At the BLYP level, a (110)-oriented WFe2Al surface (P4/mmm, #123) (t_film = 16.1 Å) shows a workfunction of 4.06 eV.
At the DFT-PBEsol level, a (10-10)-oriented Mn5Co surface (P-62m, #189) (t_film = 7.4 Å) (remark: doubtful) shows a workfunction of 3.89 eV.
At the DFT (r2SCAN) level, a (010)-oriented Pd2NiTe6 surface (C2/m, #12) (t_film = 8.0 Å) shows a workfunction of 4.75 eV.
At the DFT (LDA) level, a neutral W-on-Se antisite (site 3 of 6) in a sheet of PdZrWSe6 (27-atom supercell) shows a workfunction of 5.35 eV.
According to MVS, a (11-20)-oriented CaPtAs surface (P-6m2, #187) (t_film = 4.2 Å) has a workfunction of 4.06 eV.
According to HSE06+D3(BJ), a two-dimensional (2D) nanosheet of ScIBr (P21/m, #11) (4-layer-thick film) has a workfunction of 3.14 eV.
According to HISS, a (10-10)-oriented Ti3Cu4Si2 surface (P-62m, #189) (t_film = 5.2 Å) has a workfunction of 3.59 eV.
According to DFT-PBEsol, a (010)-oriented TlNi3O6 surface (C2/m, #12) (t_film = 4.2 Å) has a workfunction of 5.76 eV.
At the DFT (r2SCAN) level, a (110)-oriented TaPd5Al4 surface (P4/mmm, #123) (t_film = 6.3 Å) shows a workfunction of 4.71 eV.
According to SCAN+rVV10, a (100)-oriented VCo5 surface (Cmmm, #65) (t_film = 8.7 Å) (remark: doubtful) has a workfunction of 4.40 eV.
At the DFT (r2SCAN) level, a (11-20)-oriented Ti surface (R-3m, #166) (t_film = 5.8 Å) shows a workfunction of 3.28 eV. In experiments on Ti (P63/mmc), the work function is 4.33 eV.
At the r2SCAN+rVV10 level, a (11-20)-oriented Ni3N surface (P6322, #182) (t_film = 11.4 Å) shows a workfunction of 4.63 eV.
According to vdW-DF2, the (10-11) surface of YAlSi2 (P-3m1) (13.5 Å film) has a workfunction of 4.11 eV.
At the r2SCAN+SOC level, the (001) surface of Ir2Rh (Immm) (8.1 Å film) shows a workfunction of 4.80 eV.
According to DFT-PBEsol, a (101)-oriented La2Rh2Pd surface (P4/mbm, #127) (t_film = 12.0 Å) has a workfunction of 2.84 eV.
At the BLYP level, a (001)-oriented AuCu3Al2 surface (I41/amd, #141) (t_film = 17.2 Å) shows a workfunction of 3.93 eV.
At the HSEsol level, a (110)-oriented TaPd5Zn4 surface (P4/mmm, #123) (t_film = 8.0 Å) shows a workfunction of 4.45 eV.
According to DFT (LDA), a (100)-oriented V5Cr surface (Cmmm, #65) (t_film = 6.2 Å) has a workfunction of 5.05 eV.
At the HSE03+SOC level, a (101)-oriented Mg3Au2In surface (P4/mmm, #123) (t_film = 12.5 Å) shows a workfunction of 3.94 eV.
At the MVS level, the (10-10) surface of LaIrSb (P-62m) (19.4 Å film) shows a workfunction of 2.58 eV.
At the DFT (r2SCAN) level, a (101)-oriented Ti5RhSb2 surface (I4/mcm, #140) (t_film = 4.6 Å) shows a workfunction of 4.26 eV.
At the DFT (LDA) level, a (11-20)-oriented AlB2-type CrB2 surface (t_film = 4.4 Å) shows a workfunction of 5.82 eV. In the lab, CrB2 (P6/mmm) shows a work function of 3.18 eV (extrapolated to 0 K from linear high-temperature dependence).
At the vdW-DF-cx level, a (110)-oriented RuIr4Co3 surface (P4/mmm, #123) (t_film = 5.6 Å) (remark: doubtful) shows a workfunction of 4.90 eV.
According to HSEsol, a (100)-oriented HfNb5C4 surface (C2/m, #12) (t_film = 19.9 Å) has a workfunction of 4.39 eV.
According to DFT (LDA), a (11-20)-oriented Sc4PdZnGa2 surface (R-3m, #166) (t_film = 11.7 Å) has a workfunction of 3.48 eV.
At the MS-PBEl level, a (001)-oriented Sr2P surface (Fd-3m, #227) (t_film = 12.5 Å) shows a workfunction of 2.55 eV.
According to DFT-PBEsol, a (110)-oriented BaCaAu2 surface (Fm-3m, #225) (t_film = 8.0 Å) has a workfunction of 2.61 eV.
According to GAM, a (110)-oriented AgInSn surface (F-43m, #216) (t_film = 11.7 Å) has a workfunction of 4.04 eV.
According to DFT-PBEsol, a (110)-oriented HfZr4Ag surface (P4/mmm, #123) (t_film = 6.6 Å) has a workfunction of 3.87 eV.
According to DFT (r2SCAN), the (001) surface of CrCo (Pmma) (12.9 Å film) has a workfunction of 4.29 eV.
According to DFT (LDA), the (10-11) surface of MgNi2In4 (R-3m) (3.7 Å film) has a workfunction of 4.25 eV.
According to r2SCAN+D3(BJ)+SOC, the (11-20) surface of AgAuPdSn (P3m1) (6.2 Å film) has a workfunction of 4.43 eV.